Simulation summary

Q: What does MACE-MPA-0 (machine-learned potential) give for RuCoCu4Al6 in P2/m (at 3 GPa)?
A: The atomic volume is 13.5 Å³ per atom.

Task: estimate the HSE06@PBE result for Sn2F3I in Cmcm (+1% uniaxial strain along [100], other dimensions held).
Answer: calculated electronic band gap 3.04 eV

Task: estimate the DFT-PBEsol result for Ga3AlN4 in Amm2 (+1% uniaxial strain along [010]).
Answer: electron effective mass 0.19 m_e

Experimentally, unstrained InSe (P63/mmc) has a band gap of 1.27 eV (300 K, optical absorption).
Task: estimate the HSE06@PBE result for beta-InSe in P6_3/mmc (+1.5% biaxial strain in the (0001) plane, other dimensions held).
Answer: calculated lowest direct bandgap 0.749 eV

Task: estimate the DFT-PBEsol result for Cs6CoZnCl10 in I-42m.
Answer: lattice parameter a 9.131 Å, cell length c 14.30 Å, volumetric mass density 3.554 g/cm^3, average nearest-neighbor distance ⟨dNN⟩ 2.772 Å, shortest Cs–X distance (X in the first shell) 3.380 Å and largest Cs–ligand distance in the first coordination shell 3.772 Å

Task: estimate the HSE06@PBE result for CdZnSeTe in Pm (+1% biaxial strain in the (001) plane).
Answer: calculated lowest direct bandgap 1.321 eV

When unstrained ZnS (wurtzite, P63mc) is measured, the hole mass is 0.6 m_e.
Q: What does DFT-PBE give for 10H-ZnS (+3% biaxial strain in the (10-10) plane)?
A: The hole effective mass (harmonic mean over directions) is 0.397 m_e, the strain energy is 13.57 meV/atom and the mean in-plane stress σ∥ (positive = tensile) is 3.524 GPa.

As measured, unstrained BaZnOS (Cmcm) has a volume of 19.47 Å³/atom (240 K, diffraction).
Task: estimate the MACE-MPA-0 (machine-learned potential) result for BaZnOS in Cmcm (-2% uniaxial strain along [100]).
Answer: atomic volume 20.1 Å³ per atom

Q: What does PET-OMat-S+D3(BJ) (machine-learned potential) give for TiGeC2 in P6_3mc (+0.8% biaxial strain in the (0001) plane) (remark: without LO-TO splitting)?
A: The ω_max(Γ) is 739 cm⁻¹.

Q: What does DFT (r2SCAN) give for CdO in P4_2/mnm?
A: The Voigt–Reuss–Hill shear modulus is 12.13 GPa, the modulus of elasticity (Hill average) is 34.83 GPa, the stiffness matrix element C11 is 89.21 GPa, the stiffness matrix element C12 is 82.45 GPa and the stiffness matrix element C13 is 102.5 GPa.

Q: What does PBE0@PBE give for Ge4STeSe2 in Pm (-1.5% biaxial strain in the (001) plane)?
A: The calculated electronic band gap is 1.60 eV.

Q: What does PBE0 give for CdZnW2O8 in P2 (+0.8% biaxial strain in the (100) plane)?
A: The calculated electronic band gap is 5.00 eV.

Task: estimate the DFT (LDA) result for Al2CS in R3m.
Answer: calculated electronic band gap 0.76 eV

Q: What does DFT (r2SCAN) give for Sr2AlNbO6 in P4/mmm (+1.5% uniaxial strain along [100])?
A: The atomic volume is 12.1 Å³ per atom.

Q: What does DFT-PBEsol give for InAlTe3 in P6_3/mmc (remark: doubtful)?
A: The electronic density of states near the Fermi level (within about 0.2 eV) is 0.169 states/eV per atom.

Q: What does DFT (LDA) give for CaAgAs in P6_3/mmc (remark: doubtful: it includes the strain energy of another functional's geometry)?
A: The formation enthalpy is -0.78 eV/atom.

Task: estimate the DFT-PBE result for HgZnS2 in P3m1.
Answer: hole effective mass (harmonic mean over directions) 0.164 m_e, Voigt–Reuss–Hill shear modulus 21.60 GPa, modulus of elasticity (Hill average) 57.54 GPa, stiffness matrix element C11 81.73 GPa and stiffness matrix element C12 42.99 GPa

Q: What does Stillinger-Weber (force field) give for Zn2SSe in P3m1 (-0.8% biaxial strain in the (0001) plane)?
A: The atomic volume is 21.1 Å³ per atom.

Task: estimate the PET-OMAD-S (machine-learned potential) result for LiCuCl2 in Pmn2_1.
Answer: Voigt–Reuss–Hill shear modulus 7.69 GPa and modulus of elasticity (Hill average) 21.60 GPa

Q: What does DFT-PBEsol give for Sn6C5 in C2/m?
A: The electronic density of states near the Fermi level (within about 0.4 eV) is 0.294 states/eV per atom.

Q: What does DFT-PBEsol give for NbWTa2Ge8 in Pmmm?
A: The volumetric mass density is 10.79 g/cm^3, the average nearest-neighbor distance ⟨dNN⟩ is 2.731 Å, the lattice parameter a is 3.345 Å, the b-axis length is 6.697 Å, the cell length c is 8.380 Å and the average Ta-site bond length (10 nearest neighbors) is 2.761 Å.

Task: estimate the DFT-PBEsol result for cubic PbVO3.
Answer: electronic density of states near the Fermi level (within about 0.2 eV) 0.355 states/eV per atom and spin polarisation of the electronic states near the Fermi level 16.42 %

Task: estimate the DFT-PBEsol result for SnSiC2 in P-4m2 (on the lattice of GeSiC2) (remark: without LO-TO splitting).
Answer: ω_max(Γ) 863 cm⁻¹

Task: estimate the DFT (LDA) result for Cd2HgSe3 in P3m1.
Answer: K0 56 GPa